Simulation summary

Task: estimate the HSE result for YIn₂Cu₃O₆ (space group #12).
Answer: computed band gap 2.45 eV

Task: estimate the revPBE result for Na₂YAuCl₆ (space group #225).
Answer: formation energy -1.64 eV/atom

Task: estimate the PW91 result for Co₂MoVP₄ (space group #187).
Answer: density of states within about 0.2 eV of the Fermi level 0.476 states/eV per atom

Q: What does PET-OMAD-S (machine-learned potential) give for AlB2P2As (space group I-4m2)?
A: The shear modulus (Hill average) is 72.51 GPa, the Young's modulus (Hill average) is 181.2 GPa, the elastic constant C11 is 222.7 GPa, the elastic constant C12 is 44.49 GPa, the elastic constant C13 is 81.83 GPa and the elastic constant C33 is 230.7 GPa.

Task: estimate the revPBE+D3(BJ) result for MgTe (space group F-43m).
Answer: bulk modulus 39 GPa

Q: What does DFT-LDA give for PbSrHf₂O₆ (space group #225) (remark: doubtful)?
A: The hole mass (harmonic mean over directions) is 1.431 m_e.

Q: What does GGA-PBEsol give for MgBiVO5 (space group P21/c) (+0.8% biaxial strain in the (001) plane)?
A: The lattice constant a is 5.356 Å, the lattice constant b is 11.63 Å, the lattice constant c is 7.828 Å, the density is 5.398 g/cm³, the mean distance to the nearest neighbour is 1.854 Å and the shortest distance from V to its first shell of neighbours is 1.691 Å.
In the lab, MgBiVO5 (P21/c) shows a = 5.305 Å (single crystal, single-crystal X-ray diffraction, on the paper's own axes). In the lab, unstrained MgBiVO5 (P21/c) shows a density of 5.455 g/cm³ (powder, calculated from X-ray cell, X-ray diffraction).

Q: What does GGA-PBEsol give for RuSi₂ (space group #225)?
A: The volume is 14.9 Å³/atom.

Q: What does WC give for KNaGeAs₂ (space group #46) ((001)-plane biaxial strain: -1.5%, cell clamped out of plane)?
A: The energy relative to the unstrained cell is 2.381 meV/atom and the mean in-plane stress, positive in tension is -0.982 GPa.

Task: estimate the rev-vdW-DF2 result for Ge₂SeCTe₅ (space group #156).
Answer: lattice constant a 4.003 Å, lattice constant c 16.37 Å, density 6.389 g/cm³ and mean distance to the nearest neighbour 2.767 Å

Task: estimate the GGA-PBE result for GeSiN₂O (space group #8).
Answer: lattice constant a 5.673 Å, lattice constant b 9.167 Å, lattice constant c 5.034 Å, density 3.672 g/cm³, mean distance to the nearest neighbour 1.721 Å and β of the conventional cell 90.52 °

Q: What does SevenNet-l3i5 (machine-learned potential) give for ordered Hg₀.₅Zn₀.₅Se (space group #156) (+1% strain applied along the [0001] axis) (remark: without LO-TO splitting)?
A: The highest zone-center phonon is 183 cm-1.